Calculations on Ga4BAs5 (I-4m2, tetragonal) (-1% axial strain in the [100] direction) with CHGNet 0.3.0 (machine-learned potential) (remark: without LO-TO splitting) yield an ω_max(Γ) of 495 cm⁻¹.

Calculations on Cs2OsO2F4 (C2/m, monoclinic) (+1.2% axial strain in the [001] direction) with r²SCAN yield an average volume per atom of 18.9 Å3/atom.

Calculations on La3ZnIn2 (P4/mmm) with PET-MAD-S 1.6 (machine-learned potential) yield an average volume per atom of 28.8 Å3/atom.

Calculations on BaSrHf3S8 (Cm) with vdW-DF-cx yield a computed energy gap of 1.70 eV.

With HSE06+D3, we obtain for CSe2 (Cmce, orthorhombic) (under 1.5 GPa) a computed energy gap of 2.57 eV.

Calculations on RbRaF6 (Pm-3, cubic) (+2% uniaxial deformation along [001], cell otherwise fixed) with HSE yield a computed energy gap of 0.00 eV.

With r²SCAN+D4, we obtain for Li2AgBiS4 (I-42m, tetragonal) a lowest optical phonon frequency at Γ (imaginary shown as negative) of 50.41 cm⁻¹.

Calculations on L12 Ni3Ge (Pm-3m, cubic) ((111) biaxial strain, ε_∥ = -4.5%, ε_⊥ = 0) with GGA-PBEsol (remark: without LO-TO splitting) yield an ω_max(Γ) of 377 cm⁻¹.

Calculations on Cs2AgBiBr6 (Fm-3m) (+1.5% biaxial strain in the (001) plane) with PET-OMat-S (machine-learned potential) yield a strain energy of 1.269 meV/atom and a mean biaxial stress (tension positive) of 0.365 GPa.

With optB88-vdW, we obtain for LiMgLaPd2 (F222, orthorhombic) a density of electronic states g(E) within roughly 0.4 eV on either side of the Fermi level of 0.466 states/eV per atom and a mixing energy relative to Mg2LaPd2 and Li2LaPd2 in the I4/mmm structure of -17.40 meV/atom.

With r²SCAN, we obtain for BaLaAu2Sn2 (P-3m1, trigonal) a density of electronic states g(E) within roughly 0.2 eV on either side of the Fermi level of 0.589 states/eV per atom, an unscreened plasma energy averaged over polarisation directions of 2.932 eV, a Drude plasma frequency for light polarized in the basal plane of 3.022 eV, a Drude ħω_p (c-axis component) of 2.744 eV, a direction-averaged resistivity scaling figure of merit (ρ_0λ) of 24.95 10⁻¹⁶ Ω m² and an in-plane ρ_0 × λ (⊥ c) of 25.69 10⁻¹⁶ Ω m².

Calculations on CdCN2 (R-3m, rhombohedral) with r²SCAN yield a lattice parameter a of 3.556 Å, a c of 14.59 Å, a calculated density of 4.755 g/cm3, an average distance from each atom to its closest neighbor of 1.517 Å and an avg. distance from Cd to its 6 NNs of 2.378 Å. As measured, CdCN2 (R-3m) has a = 3.532, c = 14.555 Å (diffraction).

Calculations on AgNaCdSiS4 (I-4, tetragonal) with r²SCAN yield an average volume per atom of 23.1 Å3/atom.

Calculations on LuSc3S4F4 (I4mm, tetragonal) ((110) biaxial strain, ε_∥ = +2.25%, ε_⊥ = 0) with GGA-PBEsol (remark: without LO-TO splitting) yield an ω_max(Γ) of 404 cm⁻¹.

With HISS+SOC, we obtain for IrPtCu2Al4 (P3m1, trigonal) an average volume per atom of 14.5 Å3/atom.

With r²SCAN, we obtain for ScGaAl2N4 (Cmmm, orthorhombic) (under 16 GPa) (remark: without LO-TO splitting) an ω_max(Γ) of 820 cm⁻¹.